First-principles data

PBE+D3(BJ) gives ScTaCl8 in P2 (remark: doubtful) a cell length b of 7.294 Å and a unit cell dimension c of 6.245 Å. PBEsol gives the Cu-Sn compound CuSn$_{4}$ in Ccce, No. 68 (-3% equibiaxial strain in (010)) (remark: doubtful: the k-mesh, or the interpolation on it, may be too coarse) a cell length b of 12.10 Å, a ρ$_{calc}$ of 7.954 g cm⁻³, an average nearest-neighbor distance of 2.728 Å, a shortest Cu–neighbor distance in the first coordination shell of 2.728 Å, a d$_{max}$ from Cu to its first coordination shell of 2.735 Å and a strain component in the direction normal to (010) of 2.378 %. PBEsol predicts that TlGaTi$_{2}$S$_{6}$ (thallium gallium titanium sulfide) in Pmm2, No. 25 (-1.6% equibiaxial strain in (001)) (remark: doubtful) has a cell length b of 9.266 Å, a unit cell dimension c of 5.386 Å, a ρ$_{calc}$ of 3.974 g cm⁻³, an average nearest-neighbor distance of 2.319 Å, a shortest Ti–neighbor distance in the first coordination shell of 2.119 Å and a d$_{max}$ from Ti to its first coordination shell of 2.571 Å. r2SCAN gives TaNbW2O8 in Cmm2 (+1% biaxial strain in the (010) plane) (remark: doubtful: the cells may differ in a second way, such as a distortion that only some of them made, so their differences needn't come from the stated change) a cell length b of 6.915 Å, a ρ$_{calc}$ of 9.136 g cm⁻³, an average nearest-neighbor distance of 2.000 Å, a shortest O–neighbor distance in the first coordination shell of 1.930 Å, a d$_{max}$ from O to its first coordination shell of 2.152 Å and a strain component in the direction normal to (010) of -0.996 %. PBEsol gives Zn$_{3}$GeO$_{4}$ in Cm, No. 8 (6 GPa) a cell length b of 5.355 Å, a ρ$_{calc}$ of 5.772 g cm⁻³ and a volumetric change of -5.981 %. PBE predicts that a freestanding sheet of ordered PbS$_{0.5}$Se$_{0.5}$ (remark: doubtful) has a cell length b of 4.371 Å. PBEsol gives ordered In$_{0.5}$Ga$_{1.5}$O$_{3}$ in Cm, No. 8 a cell length b of 3.175 Å, a ρ$_{calc}$ of 5.986 g cm⁻³, an average nearest-neighbor distance of 1.881 Å and a ∠(a, c) of the conventional cell of 108.5 °. PBE+D3(BJ) predicts that PbCdO$_{2}$ (lead cadmium oxide) in Pmma, No. 51 has a cell length b of 4.918 Å, a ρ$_{calc}$ of 9.290 g cm⁻³ and an average nearest-neighbor distance of 2.343 Å. rev-vdW-DF2 gives SnWSe4 in P2/m a cell length b of 3.587 Å, a unit cell dimension c of 6.930 Å, a ρ$_{calc}$ of 7.137 g cm⁻³, an average nearest-neighbor distance of 2.580 Å, a ∠(a, c) of the conventional cell of 93.12 ° and a shortest Sn–neighbor distance in the first coordination shell of 2.803 Å. PBE predicts that alpha-BiB$_{3}$O$_{6}$ (+2.25% equibiaxial strain in (100)) (remark: doubtful) has a cell length b of 5.702 Å. As measured, BiB3O6 (C2) has a = 7.12, b = 4.995, c = 6.508 Å (four-circle X-ray diffraction, on the paper's own axes). PBE gives ordered Na$_{0.5}$Li$_{0.5}$C in Imm2, No. 44 a cell length b of 5.097 Å, a unit cell dimension c of 5.974 Å, a ρ$_{calc}$ of 1.456 g cm⁻³ and an average nearest-neighbor distance of 1.826 Å. r²SCAN+rVV10 gives orthorhombic GeSe (-1.5% uniaxial deformation along [001]) a cell length b of 3.826 Å, a unit cell dimension c of 4.467 Å, a ρ$_{calc}$ of 5.342 g cm⁻³, an average nearest-neighbor distance of 2.555 Å, a shortest Se–neighbor distance in the first coordination shell of 2.555 Å and a d$_{max}$ from Se to its first coordination shell of 2.566 Å. Measurements on GeSe (Pnma) find a = 10.818, b = 3.833, c = 4.388 Å (powder XRD, on the paper's own axes). Measurements on unstrained GeSe (orthorhombic, Pnma) find a density of 5.6 g/cm³ (298 K). PBEsol gives Hg4PbSiP4 in Amm2 (at 1 GPa) a cell length b of 3.198 Å, a ρ$_{calc}$ of 8.555 g cm⁻³, an average nearest-neighbor distance of 2.466 Å, a shortest P–neighbor distance in the first coordination shell of 2.160 Å, a d$_{max}$ from P to its first coordination shell of 2.160 Å and a volumetric change of -2.737 %. PBEsol predicts that LiAg7O4 in C2/m (remark: doubtful) has a cell length b of 6.795 Å. PBEsol predicts that NaAuCl$_{2}$ (sodium gold chloride) in Amm2, No. 38 (2 GPa) has a cell length b of 3.551 Å, a ρ$_{calc}$ of 6.060 g cm⁻³, an average nearest-neighbor distance of 2.638 Å, a shortest Na–neighbor distance in the first coordination shell of 2.677 Å and a volumetric change of -7.122 %. PBE gives VNb$_{2}$TaO$_{8}$ (vanadium niobium tantalum oxide) in P2/m, No. 10 (remark: doubtful) a cell length b of 2.961 Å, a shortest V–neighbor distance in the first coordination shell of 1.978 Å and a d$_{max}$ from V to its first coordination shell of 2.008 Å. PBE+D3(BJ) predicts that HgSCl in P2$_{1}$/m, No. 11 has a cell length b of 4.777 Å, a unit cell dimension c of 6.616 Å, a ρ$_{calc}$ of 5.902 g cm⁻³, an average nearest-neighbor distance of 2.369 Å and a ∠(a, c) of the conventional cell of 91.89 °. PBE gives a sheet of CuCl2 (+3% uniaxial strain in its plane, at right angles to a shortest lattice vector) a cell length b of 7.906 Å, an average nearest-neighbor distance of 2.275 Å, a vertical distance between the top and bottom atoms of 2.756 Å, a shortest Cu–neighbor distance in the first coordination shell of 2.275 Å, a d$_{max}$ from Cu to its first coordination shell of 2.275 Å and a lateral strain ε$_{lat}$ (in-plane) of -0.105 %. PBE predicts that PtZnSe2 in C2/m has a cell length b of 3.740 Å, a unit cell dimension c of 6.863 Å, a ρ$_{calc}$ of 8.027 g cm⁻³, an average nearest-neighbor distance of 2.436 Å and a ∠(a, c) of the conventional cell of 116.4 °. PBEsol gives Ba3B2As4 in P212121 (at 8 GPa) a cell length b of 12.85 Å, a unit cell dimension c of 15.85 Å, a ρ$_{calc}$ of 5.639 g cm⁻³, an average nearest-neighbor distance of 2.249 Å, a shortest B–neighbor distance in the first coordination shell of 1.846 Å and a d$_{max}$ from B to its first coordination shell of 1.907 Å. PBE+D3(BJ) predicts that AuGaF$_{4}$ (gold gallium fluoride) in Cmmm, No. 65 (remark: doubtful) has a cell length b of 7.979 Å and an average nearest-neighbor distance of 2.001 Å. PBE predicts that ordered Na$_{0.5}$Li$_{0.5}$O$_{4}$Cl in Amm2, No. 38 has a cell length b of 6.810 Å, a ρ$_{calc}$ of 2.309 g cm⁻³, an average nearest-neighbor distance of 1.595 Å and a shortest Li–neighbor distance in the first coordination shell of 2.213 Å. PBE predicts that Cd3CTe in Pmmm (at 4 GPa) (remark: doubtful) has a cell length b of 4.323 Å, a shortest C–neighbor distance in the first coordination shell of 2.162 Å and a d$_{max}$ from C to its first coordination shell of 2.162 Å. PBEsol predicts that CuNiCl4 in Cmmm (remark: doubtful) has a cell length b of 8.370 Å. PBE+D3(BJ) gives MgSn$_{3}$O$_{4}$ (magnesium tin oxide) in Cm, No. 8 (-1.2% uniaxial deformation along [001]) a cell length b of 4.376 Å, a unit cell dimension c of 11.36 Å, a ρ$_{calc}$ of 5.830 g cm⁻³, an average nearest-neighbor distance of 2.097 Å, a shortest O–neighbor distance in the first coordination shell of 1.967 Å and a d$_{max}$ from O to its first coordination shell of 2.747 Å. rev-vdW-DF2 gives AlBN$_{2}$ in Amm2, No. 38 (3 GPa) a cell length b of 2.781 Å, a unit cell dimension c of 15.09 Å, a ρ$_{calc}$ of 2.971 g cm⁻³, an average nearest-neighbor distance of 1.573 Å, a shortest N–neighbor distance in the first coordination shell of 1.429 Å and a d$_{max}$ from N to its first coordination shell of 1.702 Å. PBE gives CSi$_{2}$O$_{6}$ in C222, No. 21 (12 GPa) (remark: doubtful) a cell length b of 8.046 Å. PBEsol gives CuSbF4 in Cmmm (at 6 GPa) (remark: doubtful) a cell length b of 6.565 Å and a shortest Cu–neighbor distance in the first coordination shell of 1.978 Å. r²SCAN+rVV10 gives PdP$_{6}$H$_{12}$O$_{4}$ in C2/m, No. 12 (remark: doubtful: two programs disagree under rev-vdW-DF2) a cell length b of 7.810 Å. PBEsol predicts that BaTeO$_{3}$ in P2$_{1}$/m, No. 11 has a cell length b of 5.940 Å, a unit cell dimension c of 7.037 Å, a ρ$_{calc}$ of 5.691 g cm⁻³, an average nearest-neighbor distance of 2.045 Å and a ∠(a, c) of the conventional cell of 106.1 °. In experiments on it, a = 4.633, b = 5.943, c = 7.104 Å (X-ray diffraction, on the paper's own axes). r²SCAN+rVV10 gives GaB$_{2}$N$_{3}$ in Fmm2, No. 42 a cell length b of 8.164 Å, a unit cell dimension c of 4.697 Å, a ρ$_{calc}$ of 3.608 g cm⁻³ and an average nearest-neighbor distance of 1.517 Å. r²SCAN+D3(BJ) predicts that HBr phase III in Cmc2$_{1}$, No. 36 has a cell length b of 5.243 Å, a ρ$_{calc}$ of 3.060 g cm⁻³, an average nearest-neighbor distance of 1.450 Å and a shortest interatomic distance involving H of 1.450 Å. Experimentally, HBr (Cmc21) has a = 6.12, b = 5.44, c = 5.614 Å (diffraction, on the paper's own axes). Experimentally, HBr (cubic, Fm-3m) has a density of 2.78 g/cm³ (100 K).